Q: What does HSE06 give for Rb₂CaMgAs₂ (P-4m2, no. 115) (cell parameters taken from Rb₂CaMgSb₂)?
A: The theoretical smallest direct gap is 1.258 eV.

Task: estimate the PET-OMat-S (machine-learned potential) result for CuS (P6₃mc, no. 186) (under biaxial strain of +2.4% in the (0001) plane).
Answer: volume 18 Å³/atom
When unstrained CuS (P63/mmc) is measured, the volume is 17.04 Å³/atom (diffraction).

Q: What does HSE06 give for In4PN2Sb (P-4m2)?
A: The formation energy is 0.2 eV/atom.

Q: What does HSE06 give for Ti₂V₃S₄Se₆ (P3m1, no. 156)?
A: The theoretical band gap is 0.0 eV.

Q: What does rMS-RPBEl give for SrMg₃SnN₄ (Cm, no. 8)?
A: The theoretical band gap is 1.0 eV.

Task: estimate the PBEsol result for ZnTe (F-43m) (+3% shear strain between [001] and [110]).
Answer: lowest optical phonon at the zone centre (negative if imaginary) 179.3 cm⁻¹

Task: estimate the r2SCAN result for MgCdSSe (P3m1, no. 156) (P = 2 GPa) (remark: without LO-TO splitting).
Answer: highest zone-center phonon frequency 330 cm-1

Q: What does SevenNet-l3i5 (machine-learned potential) give for Hf₄SnPbAs₆ (I-42m, no. 121) (under biaxial strain of +0.8% in the (100) plane)?
A: The energy relative to the unstrained cell is 1.764 meV/atom and the mean in-plane stress, positive in tension is 1.710 GPa.

Task: estimate the rev-vdW-DF2 result for IrGe (Pnma, no. 62).
Answer: volume 16 Å³/atom
In the lab, it shows a volume of 15.37 Å³/atom (diffraction).

Q: What does PET-OMat-S (machine-learned potential) give for Ti3InN (Pm-3m) (-1% biaxial strain in the (001) plane)?
A: The volume is 15 Å³/atom.

Q: What does MACE-MPA-0 (machine-learned potential) give for K₂CrO₂ (P-3m1, no. 164) (remark: without LO-TO splitting)?
A: The highest zone-center phonon frequency is 538 cm-1.

Task: estimate the r2SCAN+SOC result for Al5P2AsSb2 (R3m).
Answer: hole mass (harmonic mean over directions) 0.267 m_e

Task: estimate the r2SCAN result for SrAg₂In (F-43m, no. 216) (remark: without LO-TO splitting).
Answer: highest zone-center phonon frequency 154 cm-1

Q: What does r2SCAN+D3(BJ)-ATM give for Sr₂SnO₄ (Pbam, no. 55)?
A: The formation energy is -2.7 eV/atom.

Q: What does r2SCAN give for GeSi5N8 (F-43m)?
A: The theoretical band gap is 4.1 eV.

Q: What does r2SCAN give for A15 Fe?
A: The volume is 12 Å³/atom.
Experiment gives Fe (Im-3m) a volume of 11.78 Å³/atom (diffraction).